DFT results

According to LDA, hexagonal LiCuS in P-6m2 (remark: without LO-TO splitting) has a highest-frequency Γ mode without LO–TO splitting of 334 1/cm.
According to r2SCAN, rhombohedral AuInO2 in R-3m (remark: without LO-TO splitting) has a highest-frequency Γ mode without LO–TO splitting of 642 1/cm.
At the PBEsol+D3(BJ) level, cubic Ag3SO4F in P-43m (at 16 GPa) (remark: without LO-TO splitting) shows a highest-frequency Γ mode without LO–TO splitting of 1088 1/cm.
According to PBEsol, orthorhombic Al2NP in Pmc21 (remark: without LO-TO splitting) has a highest-frequency Γ mode without LO–TO splitting of 664 1/cm.
At the SevenNet-0 (machine-learned potential) level, hexagonal Zr2N2Se in P63/mmc (remark: without LO-TO splitting) shows a highest-frequency Γ mode without LO–TO splitting of 501 1/cm.
According to r2SCAN, LuScIn2N4 in Cmmm (remark: without LO-TO splitting) has a highest-frequency Γ mode without LO–TO splitting of 601 1/cm.
At the r2SCAN level, GaAl3P3As in Pm (remark: without LO-TO splitting) shows a highest-frequency Γ mode without LO–TO splitting of 436 1/cm.
At the HSE12 level, tetragonal CrAu2Pd in P4/mmm (remark: without LO-TO splitting) shows a highest-frequency Γ mode without LO–TO splitting of 203 1/cm.
At the r2SCAN level, rhombohedral Mg2PtZn3 in R-3m (remark: without LO-TO splitting) shows a highest-frequency Γ mode without LO–TO splitting of 295 1/cm.
According to r2SCAN, Nb2Pd in Fmmm (-0.5% biaxial strain in the (100) plane) (remark: without LO-TO splitting) has a highest-frequency Γ mode without LO–TO splitting of 232 1/cm.
At the PBEsol level, RbKCl2 in Fm-3m (remark: without LO-TO splitting) shows a highest-frequency Γ mode without LO–TO splitting of 132 1/cm.
At the r2SCAN level, CoNiIr4 in P4/mmm (remark: without LO-TO splitting) shows a highest-frequency Γ mode without LO–TO splitting of 252 1/cm.
At the r2SCAN level, Sc2Ni2Si in Immm (-1.5% biaxial strain in the (001) plane) (remark: without LO-TO splitting) shows a highest-frequency Γ mode without LO–TO splitting of 413 1/cm.
According to HSE06, wurtzite ZnO in P63mc (-2% biaxial strain in the (10-10) plane) (remark: without LO-TO splitting) has a highest-frequency Γ mode without LO–TO splitting of 557 1/cm. Measurements on unstrained ZnO (P63mc) find a highest zone-centre phonon of 551.7 cm⁻¹ (single crystal, 10 K, inelastic neutron scattering).
According to HSE06, tetragonal MgWRh2 in P4/mmm (+3% biaxial strain in the (100) plane) (remark: without LO-TO splitting) has a highest-frequency Γ mode without LO–TO splitting of 248 1/cm.
At the MACE-MPA-0 (machine-learned potential) level, pyrochlore In2Ge2O7 (remark: without LO-TO splitting) shows a highest-frequency Γ mode without LO–TO splitting of 741 1/cm.
According to MACE-MPA-0 (machine-learned potential), tetragonal MgPt2In in I4/mmm (remark: without LO-TO splitting) has a highest-frequency Γ mode without LO–TO splitting of 248 1/cm.
At the PBEsol level, orthorhombic BeCdO2 in Pmn21 (remark: without LO-TO splitting) shows a highest-frequency Γ mode without LO–TO splitting of 812 1/cm.
At the PBEsol level, Pd2CdZn6 in P-62m (remark: without LO-TO splitting) shows a highest-frequency Γ mode without LO–TO splitting of 202 1/cm.
At the r2SCAN+D3(BJ) level, monoclinic TiPt3S3Se5 in Pm (on the lattice of ZrPt3S3Se5) (remark: without LO-TO splitting) shows a highest-frequency Γ mode without LO–TO splitting of 369 1/cm.
According to r2SCAN, monoclinic Ag2In2Se3S in Pm (+2% uniaxial strain along [010]) (remark: without LO-TO splitting) has a highest-frequency Γ mode without LO–TO splitting of 340 1/cm.
At the PET-OMAD-S (machine-learned potential) level, tetragonal TiNbRu6 in P4/mmm (remark: without LO-TO splitting) shows a highest-frequency Γ mode without LO–TO splitting of 246 1/cm.
According to PBEsol, monoclinic Sn7C in Cm (remark: without LO-TO splitting) has a highest-frequency Γ mode without LO–TO splitting of 522 1/cm.
According to r2SCAN, B2PSb in R3m (+1.5% uniaxial strain along [0001]) (remark: without LO-TO splitting) has a highest-frequency Γ mode without LO–TO splitting of 764 1/cm.
At the BEEF-vdW level, hexagonal Te2Se in P63mc (at 3 GPa) (remark: without LO-TO splitting) shows a highest-frequency Γ mode without LO–TO splitting of 199 1/cm.
At the HSE06 level, tetragonal In2B3N5 in I-4m2 (at 2 GPa) (remark: without LO-TO splitting) shows a highest-frequency Γ mode without LO–TO splitting of 1079 1/cm.
At the PBEsol level, rhombohedral Zn2GaAl3O8 in R-3m (remark: without LO-TO splitting) shows a highest-frequency Γ mode without LO–TO splitting of 731 1/cm.
According to r2SCAN, tetragonal Ag2Cu2TiS4 in I-42m (remark: without LO-TO splitting) has a highest-frequency Γ mode without LO–TO splitting of 426 1/cm.
At the r2SCAN+D3(BJ) level, monoclinic TeSe2 in C2/m (-1% uniaxial strain along [001]) (remark: without LO-TO splitting) shows a highest-frequency Γ mode without LO–TO splitting of 229 1/cm.
At the PBEsol level, rhombohedral MgAl2SnO6 in R3 (+0.5% biaxial strain in the (0001) plane) (remark: without LO-TO splitting) shows a highest-frequency Γ mode without LO–TO splitting of 681 1/cm.
According to GAM, In3Al2PSb4 in R3m (remark: doubtful: the pseudopotential, basis or grid may have caused an error; without LO-TO splitting) has a highest-frequency Γ mode without LO–TO splitting of 399 1/cm.
At the PET-MAD-S 1.6 (machine-learned potential) level, K2HgSnSe4 in I-42m (-1.5% biaxial strain in the (001) plane) (remark: without LO-TO splitting) shows a highest-frequency Γ mode without LO–TO splitting of 235 1/cm.